Computed values

Crystal; Space group; System; Functional; Remark; Result; measured
In₂SeS; P3̄m1; +1% biaxial strain in the (0001) plane, other dimensions held; HSE06@PBE; -; computed band gap 1.1 eV; -
vanadium mononitride; Fm3̄m; -; DFT-LDA; -; volume 8 Å³/atom; volume = 8.79 Å³/atom (diffraction)
HfTiTa₂Nb₂C₆; P3m1; +1.2% uniaxial strain along [0001]; PET-OMat-S (machine-learned potential); -; "energy relative to the unstrained cell 1.882 meV/atom; uniaxial stress, positive in tension 4.471 GPa"; -
TiNbN₂; P6̄m2; at 4 GPa; PET-OMAD-S (machine-learned potential); without LO-TO splitting; highest zone-center phonon frequency 701 cm-1; -
NaBS2; Pmc21; -; rev-vdW-DF2; -; mean electron effective mass 0.92 m_e; -
Ca2FeMoO6; P21/c; -1.5% biaxial strain in the (010) plane; DFT (PBEsol); doubtful; "lattice constant a 5.214 Å; lattice constant b 5.456 Å; lattice constant c 9.040 Å; density 5.168 g/cm³; mean distance to the nearest neighbour 1.988 Å; shortest distance from O to its first shell of neighbours 1.880 Å"; Ca2FeMoO6 (P21/c): b = 5.522 Å (295 K, powder diffraction, on the paper's own axes)
zirconium germanate; Pmn2₁; +1.5% biaxial strain in the (100) plane; DFT-LDA; -; hole mass (harmonic mean over directions) 1.867 m_e; -
Ni₆Al₇In₂; R3; +1.2% uniaxial strain along [1-100]; DFT (PBE); -; volume 15 Å³/atom; -
AgCuPdSn; Pmm2; -; DFT (PBE); -; volume 17 Å³/atom; -
AuScZn₂; Fm3̄m; -; DFT (PBE); -; bulk modulus 100 GPa; -
γ-P3N5; Imm2; -2.4% biaxial strain in the (001) plane; DFT-LDA; doubtful; hole mass (harmonic mean over directions) 0.977 m_e; -
Mn5Se8; C2/m; -; DFT (PBE); -; formation energy -0.5 eV/atom; -